Calculated properties

SnTiBa2O6 (space group #25), -1.2% (100) biaxial strain
functional: DFT-PBE
lattice parameter a: 4.144 Å
unit cell dimension b: 8.067 Å
unit-cell edge length c: 4.145 Å
crystal density: 6.439 g/cc
⟨dNN⟩: 2.149 Å
shortest Ba–X distance (X in the first shell): 2.823 Å

Cu2PdSn (space group P21/m), -1% biaxial strain in the (001) plane
functional: DFT-r2SCAN
lattice parameter a: 4.751 Å
unit cell dimension b: 4.406 Å
unit-cell edge length c: 5.605 Å
crystal density: 9.973 g/cc
⟨dNN⟩: 2.615 Å
shortest Pd–X distance (X in the first shell): 2.700 Å

Hf4ZrS2Se8 (space group P-3m1), at 4.5 GPa
functional: PBE+D3(BJ)
lattice parameter a: 3.614 Å
unit-cell edge length c: 28.59 Å
crystal density: 7.709 g/cc
⟨dNN⟩: 2.607 Å
shortest S–X distance (X in the first shell): 2.516 Å
distance from sulfur to the furthest atom in its first coordination sphere: 2.516 Å

CuZnS2 (space group P-4m2), +1% biaxial strain in the (110) plane
functional: DFT-PBE
lattice parameter a: 3.726 Å
unit-cell edge length c: 5.497 Å
crystal density: 4.203 g/cc
⟨dNN⟩: 2.302 Å
shortest Cu–X distance (X in the first shell): 2.289 Å
distance from copper to the furthest atom in its first coordination sphere: 2.289 Å

Bi2MnCrYb (space group #156), +2% (0001) biaxial strain
functional: DFT-PBE
lattice parameter a: 4.522 Å
unit-cell edge length c: 7.696 Å
crystal density: 8.505 g/cc
⟨dNN⟩: 2.871 Å
shortest Bi–X distance (X in the first shell): 2.785 Å
distance from bismuth to the furthest atom in its first coordination sphere: 2.844 Å

Hg6SeTe5 (space group #156)
functional: DFT-PBEsol
lattice parameter a: 4.567 Å
unit-cell edge length c: 22.35 Å
crystal density: 7.899 g/cc
⟨dNN⟩: 2.780 Å
shortest Hg–X distance (X in the first shell): 2.665 Å
distance from mercury to the furthest atom in its first coordination sphere: 2.833 Å

Al2IrTa (space group #119)
functional: DFT-PBEsol
lattice parameter a: 3.865 Å
unit-cell edge length c: 8.091 Å
crystal density: 11.73 g/cc
⟨dNN⟩: 2.733 Å
shortest Al–X distance (X in the first shell): 2.733 Å
distance from aluminum to the furthest atom in its first coordination sphere: 2.798 Å

Mg3Cu5 (space group C222), +1% uniaxial strain along [001]
functional: DFT-PBEsol
lattice parameter a: 5.303 Å
unit cell dimension b: 7.811 Å
unit-cell edge length c: 5.378 Å
crystal density: 5.825 g/cc
⟨dNN⟩: 2.622 Å
shortest Mg–X distance (X in the first shell): 2.599 Å

SnTiPb2O6 (space group #107), under 3 GPa
functional: DFT-PBE
remark: doubtful: the cell's symmetry or starting geometry may have kept it from a lower structure
lattice parameter a: 5.538 Å
unit-cell edge length c: 9.037 Å
crystal density: 8.111 g/cc
⟨dNN⟩: 2.042 Å
shortest O–X distance (X in the first shell): 1.763 Å
distance from oxygen to the furthest atom in its first coordination sphere: 2.050 Å

MoWO6 (space group #35), Cmm2 configuration 1 as starting geometry
functional: DFT-PBE
lattice parameter a: 10.80 Å
unit cell dimension b: 10.83 Å
unit-cell edge length c: 3.945 Å
crystal density: 5.409 g/cc
⟨dNN⟩: 1.784 Å
minimum nearest-neighbour distance for W: 1.793 Å

Sn2Ge2SeS2Te (space group #6), ordering with Pm symmetry, 44% of pairs unlike
functional: DFT-PBEsol
lattice parameter a: 4.585 Å
unit cell dimension b: 3.953 Å
unit-cell edge length c: 10.64 Å
crystal density: 5.627 g/cc
⟨dNN⟩: 2.607 Å

Bi3CrCa2Sr (space group #64)
functional: DFT-PBE
lattice parameter a: 20.36 Å
unit cell dimension b: 6.873 Å
unit-cell edge length c: 13.63 Å

Zr3Hf4N7 (space group #166), uniaxially strained by -1% along [0001]
functional: DFT-PBEsol
lattice parameter a: 3.203 Å
unit-cell edge length c: 54.28 Å
crystal density: 11.21 g/cc
⟨dNN⟩: 2.240 Å
shortest Hf–X distance (X in the first shell): 2.220 Å
distance from hafnium to the furthest atom in its first coordination sphere: 2.257 Å

GaAl3N4 (space group #221), under 8 GPa
functional: DFT-PBEsol
lattice parameter a: 4.058 Å
crystal density: 5.137 g/cc
⟨dNN⟩: 2.029 Å
shortest Al–X distance (X in the first shell): 2.029 Å
distance from aluminum to the furthest atom in its first coordination sphere: 2.029 Å
volume strain εV: -2.904 %

ZrHf4C5 (space group #139), -1.5% (001) biaxial strain
functional: DFT-PBE
lattice parameter a: 3.246 Å
unit-cell edge length c: 23.43 Å
crystal density: 11.63 g/cc
⟨dNN⟩: 2.296 Å
shortest Zr–X distance (X in the first shell): 2.296 Å
distance from zirconium to the furthest atom in its first coordination sphere: 2.363 Å

VAgK2Se4 (space group #70), -2% (001) biaxial strain
functional: DFT-PBEsol
lattice parameter a: 5.758 Å
unit cell dimension b: 12.92 Å
unit-cell edge length c: 23.22 Å
crystal density: 4.251 g/cc
⟨dNN⟩: 2.572 Å
shortest V–X distance (X in the first shell): 2.303 Å
experiment: VAgK2Se4 (Fddd): a = 5.972, b = 13.302, c = 23.099 Å (diffraction, on the paper's own axes)